Simulation summary

PET-OMat-S (machine-learned potential) predicts that VPtTe4 (space group P-3m1) has an elastic constant C44 of 15.92 GPa. DFT (PBE) gives ordered W0.75Mo0.25C (space group Amm2, No. 38) (uniaxially strained by +0.75% along [100]) a density of states within about 0.2 eV of the Fermi energy of 0.169 states/eV per atom, a strain energy E_s of 0.906 meV/atom and a uniaxial stress (tension positive) of 4.388 GPa. DFT (PBEsol) gives CuCrS2 (space group R3m) (+3% biaxial strain in the (0001) plane) a V/N of 16.3 Å3/atom. Experiment gives unstrained CuCrS2 (R3m) a volume of 16.35 Å³/atom (diffraction). DFT (PBE) predicts that Ni3CoSi8 (space group C2/m, No. 12) has a V/N of 13.2 Å3/atom.